Within PBE, MnO (manganous oxide) (No. 166) is found to have a net magnetic moment μ of 0.00 μB/atom.

monoclinic MnSb2S4 (C2/m) was studied in LDA+U, where its net magnetic moment μ equals 0.71 μB/atom.

Within WC, MnFePt₆ (No. 123) ((100) biaxial strain, ε = +1.5%) is found to have a net magnetic moment μ of 1.08 μB/atom.

Within LDA, Mn₂Fe₃PdNi₄ (No. 99) is found to have a net magnetic moment μ of 1.81 μB/atom.

ZrCr4P2 (P42/mnm) was studied in PBE, where its net magnetic moment μ equals 0.00 μB/atom.

Within AM05, hexagonal chromium(II) telluride (remark: not the ground state) is found to have a net magnetic moment μ of 0.00 μB/atom. As measured, CrTe (P63/mmc) has a saturation moment per atom of 1.2 μB.

Within PBE+D2, rocksalt chromium(III) nitride (No. 225) (remark: not the ground state) is found to have a net magnetic moment μ of 1.19 μB/atom.

Within PBEsol, Mn2PtPd (Pmmm) is found to have a net magnetic moment μ of 0.00 μB/atom.

Within PBEsol, Nd₂Li₃Ag (No. 166) is found to have a net magnetic moment μ of 1.46 μB/atom.

spinel CdCr2S4 (Fd-3m) (spins ferromagnetic) was studied in HSE06, where its net magnetic moment μ equals 0.86 μB/atom. In the lab, CdCr2S4 (spinel, Fd-3m) shows a saturation moment per atom of 0.86 μB.

Within PBE, Mn2IrCu (Pmmm) (+2.4% uniaxial strain along [100], other dimensions held) is found to have a net magnetic moment μ of 0.00 μB/atom.

Within PBE, EuSrHfSnO₆ (No. 216) is found to have a net magnetic moment μ of 0.70 μB/atom.

Within r²SCAN, KFeVO₄ (No. 63) is found to have a net magnetic moment μ of 0.00 μB/atom.

NiIn2F8 (P21/c) was studied in PBE+U, where its net magnetic moment μ equals 0.18 μB/atom.

Within PW91, Ta₃Co₈Al (No. 160) (under 5 GPa pressure) (remark: doubtful: the result may have an error that comes from the set-up or the analysis) is found to have a net magnetic moment μ of 0.09 μB/atom.

Within LAK, TiCu₃O₄ (No. 10) is found to have a net magnetic moment μ of 0.12 μB/atom.

Cu₂CoSnSe₄ (copper cobalt tin selenide) (No. 121) ((110) biaxial strain, ε = +1.2%) was studied in r²SCAN, where its net magnetic moment μ equals 0.35 μB/atom.

Mn₂AlSb (No. 4) was studied in LAK, where its net magnetic moment μ equals 1.39 μB/atom.

Within LDA, CdMnSeTe (No. 160) (+2% [0001] uniaxial strain) (remark: not the ground state) is found to have a net magnetic moment μ of 1.25 μB/atom.

Within PBE, cubic perovskite monostrontium ruthenate (under 5 GPa pressure) (remark: doubtful) is found to have a net magnetic moment μ of 0.31 μB/atom. When SrRuO3 (orthorhombic) at ambient pressure is measured, the saturation moment per atom is 0.28 μB (low temperature).

Co (Fm-3m) was studied in revPBE, where its net magnetic moment μ equals 1.65 μB/atom. As measured, Co (Fm-3m) has a saturation moment per atom of 1.7 μB (fcc, approximate value).

double perovskite La₂CrFeO₆ (No. 148) (-2% [0001] uniaxial strain) was studied in revTPSS (remark: not the ground state), where its net magnetic moment μ equals 0.78 μB/atom.

Within PBE, Rb₂AgCrF₆ (No. 225) is found to have a net magnetic moment μ of 0.30 μB/atom.

Within r²SCAN, Li2Co3Ni3C2 (P-4m2) (on the lattice of Mg2Co3Ni3C2) is found to have a net magnetic moment μ of 0.55 μB/atom.

Cu₂FeGeSe₄ (No. 121) was studied in PBEsol, where its net magnetic moment μ equals 0.00 μB/atom.

Within LDA, a freestanding sheet of NiSe (nickel monoselenide) is found to have a net magnetic moment μ of 0.30 μB/atom.

MnCoSb (No. 216) was studied in PBE, where its net magnetic moment μ equals 1.19 μB/atom. As measured, MnCoSb (Fm-3m) has a saturation moment per atom of 1.333 μB (magnetization).

Mn₃Ni₃Sn₂ (No. 38) (under biaxial strain of +2.4% in the (001) plane, other dimensions fixed) was studied in vdW-DF-C09, where its net magnetic moment μ equals 0.97 μB/atom. As measured, unstrained Ni1.5Mn1.5Sn (alloy, Fm-3m) has a saturation moment per atom of 1 μB (3 K, SQUID M(H) extrapolated from 7 T to zero field).

CsPdCrF₆ (No. 74) was studied in PBE+U, where its net magnetic moment μ equals 0.11 μB/atom.

Within vdW-DF-cx, CoPtNi (Imm2) (-0.75% uniaxial strain along [100]) is found to have a net magnetic moment μ of 0.94 μB/atom.

MnFe₂Co₂ (No. 69) ((001) biaxial strain, ε = +1.5%) was studied in PBEsol, where its net magnetic moment μ equals 2.04 μB/atom.

A freestanding sheet of BiVBr₆ (uniaxial strain of +3% parallel to the shortest primitive vector) was studied in WC, where its net magnetic moment μ equals 0.25 μB/atom.